{"formula": "CaSn2S3", "sg": "P-3m1", "xc": "HLE17", "average electron effective mass [m₀]": 0.32}
{"formula": "lanthanum iron germanide LaFeGe₃", "sg": "I4mm", "xc": "r2SCAN meta-GGA", "theoretical VBM–CBM gap [eV]": 0.0}
{"formula": "Ta-Al compound Ta₃Al", "sg": "Cmcm", "xc": "SCAN+rVV10", "reflectance at 589 nm [%]": 56.78, "n at 589 nm": 3.656, "imaginary refractive index (589 nm)": 3.487, "n at 193 nm": 1.645, "imaginary refractive index (193 nm)": 2.280}
{"formula": "TaIr", "sg": "P4/mmm", "observed": "TaIr (Pmma): volume = 15.47 Å³/atom (diffraction)", "xc": "PET-OMat-S (machine-learned potential)", "volume [A^3/atom]": 16}